crystal, space group, functional, bulk modulus B_0 [GPa], measured
SiTeS, P-1, r2SCAN+D4, 13, -
Mg6Ti2N, P-3m1, r²SCAN, 61, -
LiNbO3-type magnesium titanate, -, r²SCAN, 176, "MgTiO3 (R-3): bulk modulus = 161 GPa (single crystal, high-pressure single-crystal X-ray diffraction)"
IrBiSe, Pbca, r2SCAN+rVV10, 132, -
MoW3S8, P-6m2, r2SCAN+rVV10, 60, -
WLa2O6, P2_12_12_1, r²SCAN, 113, -
V4Ti5C6, P2_1/m, r²SCAN, 191, -
BaCaPd4Si4, P4/nmm, r²SCAN, 62, -
Ga2IrHf6, I4/mcm, r²SCAN, 136, -
Ru4Ti3Zr, Im-3m, r²SCAN, 217, -
Ti3CoLa3SrO12, P1, r²SCAN, 174, -
V6Ni20ZnGa, P21/m, r²SCAN, 222, -
ZrLu2CaSeS5, Cm, r2SCAN+rVV10, 47, -
WRu3, P-6m2, r²SCAN, 328, -
Ge3Mo2O12, C2/c, r2SCAN+rVV10, 97, -
Nd4Si2PO8Cl, P2_1/m, r²SCAN, 86, -
In7AlAs8, P21212, r2SCAN+rVV10, 62, -
ZnMg2TeSe2, Imm2, r2SCAN+rVV10, 51, -
RuSb2O6, P4_2/mnm, r²SCAN, 190, -
Pd5Ni2, I4/mmm, r²SCAN, 190, -
NiRhAl2, Fm-3m, r2SCAN+rVV10, 196, -
Mn2GaO6, Pnnm, r²SCAN, 214, -
Ti2HfBa3N6, C2/m, r²SCAN, 110, -
ZrNbNi3Si, R3m, r²SCAN, 194, -